## monoclinic Ga1 In1 Se3 (P2₁/m), two-dimensional crystal, 3 layers
HSE06+D3(BJ) results
computed Eg (direct): 1.909 eV

## 2H-CdI₂ (P3̄m1), two-dimensional crystal, 2 layers
PBE0@PBE results
computed Eg (direct): 4.213 eV
experiment: CdI2 (P63mc): smallest direct gap = 3.8 eV (at an unstated temperature, by optical reflectivity, on a single crystal)

## Mg1 Na1 O2 Rb1, (001) slab, about 9 Å thick (on the ordered crystal's own axes), with Cs for the outermost Rb
HSEsol+SOC results
computed Eg (direct): 2.766 eV

## monoclinic Cl2 I1 Rb1 Sn1 (P2₁/m), (110) surface plane, 9.2 Å film
HSE06 results
computed Eg (direct): 4.078 eV

## K3OBr (P4/mbm), (100) surface, 14.5 Å film
HSE06 results
computed Eg (direct): 1.524 eV

## Cu1 Li5 O4, (100) slab, about 10 Å thick (on the ordered crystal's own axes)
HISS results
computed Eg (direct): 3.420 eV

## SiGe (Pmma), (001) surface, 16.6 Å film, hydrogen-capped
HSEsol+SOC results
computed Eg (direct): 1.295 eV

## hexagonal Fr1 Lu1 S2 (P6₃/mmc), (112̄0) surface plane, 9.9 Å film
r²SCAN results
computed Eg (direct): 2.464 eV

## tetragonal Al1 In4 P5 (I4̄m2), (100) surface plane, 6.1 Å film
LDA results
computed Eg (direct): 0.756 eV
experiment: Al0.2In0.8P (P63mc): band gap = 1.8 eV (nanostructure, 300 K, broad cathodoluminescence peak assigned to the shell)

## Ca2HgI4 (R-3m)
SCAN+rVV10 results
computed Eg (direct): 3.847 eV

## tetragonal La1 O1 P1 Zn1 (P4/nmm), (100) surface plane, 6.0 Å film
HSE06 results
computed Eg (direct): 1.543 eV
experiment: bulk La1 O1 P1 Zn1 (P4/nmm): band gap = 1.5 eV (approximate)

## RbO4I (I41/a), (001) surface, 9.7 Å film
r²SCAN results
remark: doubtful: two programs disagree under PBEsol
computed Eg (direct): 3.405 eV

## monoclinic Ge1 Li2 Pb1 S3 Se1 (Cm), (010) surface plane, 9.2 Å film
r²SCAN results
computed Eg (direct): 2.557 eV

## tetragonal Ag2 Ge1 Hg1 Se4 (I4̄2m), (100) surface plane, 14.7 Å film
HSE06 results
computed Eg (direct): 1.211 eV

## trigonal B2 Ga1 P2 Sb1 (P3m1), (112̄0) surface plane, 7.2 Å film
PBEsol results
computed Eg (direct): 0.548 eV

## rhombohedral Ac1 Cs1 S2 (R3m)
HSE06 results
computed Eg (direct): 3.849 eV